crystal & symmetry & system & theory & remark & result & lab value \\
\hline
Ba2OBr2 & Ibam, No. 72 & - & MACE-MPA-0 (machine-learned potential) & without LO-TO splitting & top optical phonon 400 cm⁻¹ & - \\
AgH4BiO4 & P2/m, No. 10 & - & MACE-MPA-0+D3(BJ) (machine-learned potential) & - & energy of formation -1.0 eV per atom & - \\
BaTl2 & P63/mmc & +0.5% biaxial strain in the (0001) plane & PBEsol & - & strain normal to the (0001) plane -0.366 % & - \\
Sr2RuSnO6 & I4/m, No. 87 & uniaxially strained by +1% along [001] & PBEsol & - & mean transverse strain -0.312 % & - \\
NiCu5 & C2/m, No. 12 & -2.25% (001) biaxial strain, out-of-plane dimension fixed & LDA & - & density of states within about 0.2 eV of the Fermi level 0.385 states/eV per atom; energy relative to the unstrained cell 17.00 meV/atom; mean in-plane stress, positive in tension -11.88 GPa & - \\
L12 Pt3Pb & - & - & EAM (force field) & - & bulk modulus 113 GPa & - \\
tetragonal HfO2 & - & 4 GPa & r2SCAN & - & static permittivity 65 & HfO2 (phase not stated) at ambient pressure: static permittivity = 25 (298 K) \\
RbKBrI & P4/mmm, No. 123 & (001) in-plane biaxial strain of +3.6% & PBE & - & mean electron mass 0.38 electron masses & - \\
VNbO4 & Cmmm, No. 65 & uniaxially strained by -1.5% along [100] & MACE-MPA-0 (machine-learned potential) & - & volume 12 Å³ per atom & - \\
CoPt & Pm-3m, No. 221 & - & PET-OMat-S (machine-learned potential) & - & volume 14 Å³ per atom & CoPt (P4/mmm): volume = 13.34 Å³/atom (diffraction) \\
YAgTi2O6 & I-42m, No. 121 & - & LDA & - & calculated smallest direct gap 1.297 eV & - \\
HfZrS2Se2 & P-3m1 & +3% uniaxial strain along [1-100] & PBE+D3(BJ) & doubtful: the gap is so narrow that the bands may be crossed or inverted & calculated band gap 0.1 eV & - \\
W2CO & P-6m2 & - & BLYP & - & calculated band gap 0.0 eV & - \\
PbSi3C4 & P3m1 & - & PBEsol & without LO-TO splitting & top optical phonon 904 cm⁻¹ & - \\
HfTa2Nb2N5 & I4mm, No. 107 & - & MACE-MPA-0 (machine-learned potential) & - & volume 11 Å³ per atom & - \\
Cd3S2Te & I-4m2, No. 119 & - & PBE & - & volume 29 Å³ per atom & - \\
CdHgTe2 & P4/mmm, No. 123 & uniaxially strained by -0.75% along [001] & PET-OMat-S (machine-learned potential) & - & volume 29 Å³ per atom & - \\
Mg2In2O5 & C2/m & - & r2SCAN & doubtful: it includes the strain energy of another functional's geometry & energy of formation -2.3 eV per atom & - \\
CdPbSTe & P3m1, No. 156 & - & PET-MAD-S 1.6 (machine-learned potential) & - & volume 34 Å³ per atom & - \\
CSi2O6 & C2, No. 5 & - & vdW-DF-C09 & - & hole mass (harmonic mean over directions) 3.106 m_e; shear modulus (Hill average) 57.03 GPa; Young's modulus (Hill average) 142.9 GPa & - \\
zinc-blende InP & - & (001) in-plane biaxial strain of -4.5% & LDA & - & lowest optical phonon at the zone centre (negative if imaginary) 316.3 cm⁻¹ & - \\
ZrPtGe & F-43m, No. 216 & - & PBEsol & - & elastic constant C44 78.93 GPa; Poisson's ratio (Hill average) 0.321; longitudinal speed of sound in a polycrystal 4.878 km/s; transverse speed of sound in a polycrystal 2.506 km/s; elastic Debye temperature 312.2 K & - \\
Ge4Si & Imma, No. 74 & (010) in-plane biaxial strain of -2.25% & PBE0 & doubtful: it includes the strain energy of another functional's geometry & energy relative to the unstrained cell 9.046 meV/atom & - \\
Al3PAs2 & I-4m2, No. 119 & - & PBE & - & hole mass (harmonic mean over directions) 0.268 m_e; shear modulus (Hill average) 42.16 GPa; Young's modulus (Hill average) 105.9 GPa; elastic constant C11 136.6 GPa; elastic constant C12 27.55 GPa & - \\
CuI & P4/nmm, No. 129 & uniaxially strained by -2% along [110] & r2SCAN+rVV10 & - & lowest optical phonon at the zone centre (negative if imaginary) -36.44 cm⁻¹ & - \\
LiZnPS4 & I-4, No. 82 & -4.5% (001) biaxial strain, out-of-plane dimension fixed & LDA & - & energy relative to the unstrained cell 21.72 meV/atom; mean in-plane stress, positive in tension -4.314 GPa & - \\
Ta3SbS10 & Pmm2, No. 25 & - & PBEsol & - & energy of formation -0.4 eV per atom & - \\
As2Se5 & Fdd2, No. 43 & - & PET-OMAD-S (machine-learned potential) & - & bulk modulus 6 GPa & - \\
Ag3BiO3 & R3c, No. 161 & - & MACE-MPA-0 (machine-learned potential) & - & energy of formation -0.5 eV per atom & - \\
Ta2CrC2 & R-3m, No. 166 & - & PET-OMat-S (machine-learned potential) & - & shear modulus (Hill average) 127.0 GPa; Young's modulus (Hill average) 321.1 GPa; elastic constant C11 408.9 GPa; elastic constant C12 131.4 GPa; elastic constant C13 142.1 GPa; elastic constant C33 394.1 GPa & - \\
Chevrel-phase Mo6PbS8 & - & (0001) in-plane biaxial strain of +1.5% & SevenNet-0 (machine-learned potential) & - & energy relative to the unstrained cell 2.358 meV/atom; mean in-plane stress, positive in tension 1.240 GPa & - \\
ScBN2 & Pna21, No. 33 & 5 GPa & GLLB-SC & - & calculated smallest direct gap 3.653 eV & - \\